First-principles data

## La₄O₉Y₂ (space group P1̄, No. 2)
GGA-PBEsol results
lattice parameter a: 3.854 angstrom
b-axis lattice constant: 7.040 angstrom
cell length c: 8.927 angstrom

## anti-Ruddlesden–Popper As₂Ca₄O, (100) surface, 4.5 Å thick layer
WC results
remark: doubtful: it includes the strain energy of another functional's geometry
specific surface energy: 0.8 J/m2

## CrF₃ (chromic fluoride) (space group R3̄c, No. 167), Ni_Cr center, 1 in every 8 substituted
PBEsol+U results
net spin magnetic moment per cell: 22 μB
maximum site-projected spin moment: 2.894 μB

## GeN₂OSi (space group Cc, No. 9)
LDA results
lattice parameter a: 9.097 angstrom
b-axis lattice constant: 5.616 angstrom
cell length c: 4.964 angstrom

## AsGaInN, film, in (112̄0) orientation,, about 7 Å thick, orientation given in the ordered crystal's axes, with antimony in place of the outermost arsenic
GGA-PBE results
conduction band minimum below the vacuum level: 4.2 eV

## AlN₃Sc₂ (space group I4/mmm, No. 139)
MACE-MPA-0 (machine-learned potential) results
cell volume per atom: 11 A^3/atom

## Cl₂CsLi (space group P4/nmm, No. 129)
GGA-PBEsol results
static relative permittivity: 7

## willemite-II trisilicon tetranitride (space group I4̄3d, No. 220), neutral Liᵢ center, 28 atoms/cell
PW91 results
calculated largest gap near EF: 2.931 eV
calculated occupied-unoccupied gap: 0.000 eV
experiment: undoped Si3N4 (amorphous): band gap = 5.0 eV (298 K)

## Sb2SeTe2 (space group Pm)
r²SCAN results
calculated band gap: 0.2 eV
experiment: Sb2SeTe2 (alloy, R-3m): band gap = 0.24 eV (300 K, infrared transmission)

## InN₃ScY (space group Imm2, No. 44)
GGA-PBEsol results
formation energy per atom: -1.2 eV atom⁻¹

## 6R-tantalum disulphide, free-standing 2D crystal, N = 3 layers
GGA-PBEsol results
density of states N(E) averaged over approximately EF ± 0.2 eV: 0.541 states/eV per atom

## BiSb7 (space group R3m), neutral Sb vacancy (site 2 of 3), 32-atom cell, Sb-rich
LAK results
remark: doubtful: it includes the strain energy of another functional's geometry
ΔEf: 1.4 eV

## body-centered cubic wolfram
MS2 results
density of states N(E) averaged over approximately EF ± 0.4 eV: 0.475 states/eV per atom

## Sn3Se2S4 (space group P-1), sheet, 1 layer
r²SCAN+D3(BJ)-ATM results
remark: doubtful
CBM effective mass: 0.36 m_0

## TiWCN (space group P3m1)
GGA-PBE results
density of states N(E) averaged over approximately EF ± 0.4 eV: 0.312 states/eV per atom
spin polarization near the Fermi level: -6.21 %
maximum site-projected spin moment: 0.579 μB

## MoAl5 (space group P6322), (10-10) surface, 8.5 Å film
GGA-PBEsol results
work function: 4.2 eV

## AlO₆ScY₂ (space group R3, No. 146), neutral V_Y center (site 2 of 2), 40-site supercell, all Δμ = 0 relative to the elemental phases
GGA-PBEsol results
ΔEf: 12.7 eV

## BiSb₂ScSe₃Te₃ (space group Pm, No. 6)
PBE+D3(BJ) results
cell volume per atom: 29 A^3/atom

## MnP (space group Pnma), neutral Mn vacancy, 32-atom cell
r²SCAN results
density of states N(E) averaged over approximately EF ± 0.4 eV: 0.451 states/eV per atom
spin polarization near the Fermi level: -40.25 %
net spin magnetic moment per cell: 21.06 μB
maximum site-projected spin moment: 1.941 μB

## GeS₄Sn (space group P2/m, No. 10), free-standing 2D crystal, N = 3 layers
PBE0@PBE results
ionization potential (IP): 7.4 eV

## ZnGeN₂ (zinc germanium dinitride) (space group R3m, No. 160), (112̄0) surface, 6.4 Å thick layer
GGA-PBEsol results
conduction band minimum below the vacuum level: 4.9 eV

## HfO₄Zr (space group P2₁/m, No. 11), Y_Zr center, 1 in every 4 substituted
GGA-PBEsol results
net spin magnetic moment per cell: 0.999 μB
maximum site-projected spin moment: 0.358 μB

## AlKTe₂ (space group I4/mcm, No. 140)
GGA-PBE results
cell volume per atom: 34 A^3/atom

## SnGeO4 (space group P21/c), (010) surface, 7.0 Å film
GGA-PBEsol results
ionization potential (IP): 7.9 eV

## InN₆Sc₂Y₃ (space group Cm, No. 8)
r²SCAN results
remark: doubtful: it includes the strain energy of another functional's geometry
ΔE_mix vs. C2/m Sc₅InN₆ and C2/m Y₅InN₆: 43.67 meV per atom

## zincite (zinc monoxide), (101̄0) surface, 11.2 Å thick layer
WC results
ionization potential (IP): 5.8 eV
experiment: ionisation energy = 7.82 eV ((10-10) face)

## L11 CoPt, (112̄0) surface, 4.1 Å thick layer
GGA-PBE results
average nearest-neighbour interatomic distance: 2.504 angstrom
slab thickness between the outermost nuclei: 2.654 angstrom
minimum atomic pair distance r_min: 2.286 angstrom

## SiO₂ (silicon(IV) oxide) (space group I4₁/amd, No. 141), (100) surface, 3.5 Å thick layer
PBE0@PBE results
calculated Eg (direct): 7.810 eV
experiment: bulk SiO2 (P42/mnm): optical gap = 8.75 eV (single crystal, 290 K, optical absorption threshold)

## RbTlCl3 (space group Fm-3m)
PET-OMat-S (machine-learned potential) results
formation energy per atom: -1.4 eV atom⁻¹

## ReSiTi, film, in (101̄0) orientation,, about 8 Å thick, orientation given in the ordered crystal's axes, with tungsten in place of the outermost rhenium
revPBE results
density of states N(E) averaged over approximately EF ± 0.2 eV: 0.891 states/eV per atom

## CdTe (cadmium(II) telluride) (space group P3m1, No. 156), neutral Cd_Te center, 36 atoms/cell
PBE0 results
remark: doubtful: the step to a band edge, which was taken from another method's bands, may not hold here
calculated largest gap near EF: 0.997 eV
calculated occupied-unoccupied gap: 0.670 eV
experiment: undoped CdTe (cubic, F-43m): band gap = 1.44 eV (direct)

## C₄GeSi₅ (space group Cm, No. 8)
GGA-PBE results
density of states N(E) averaged over approximately EF ± 0.4 eV: 0.098 states/eV per atom